Calculated properties

[rVV10] GaGe2SbTe5 (P3m1), -1.5% biaxial strain in the (0001) plane: V/N = 29.6 A^3/atom
[rigid-ion Morse (force field)] cubic SrTiO₃ (No. 221), ε_biax = +2% in the (110) plane: V/N = 12.4 A^3/atom [observed: unstrained SrTiO3 (Pm-3m): volume = 11.85 Å³/atom (diffraction)]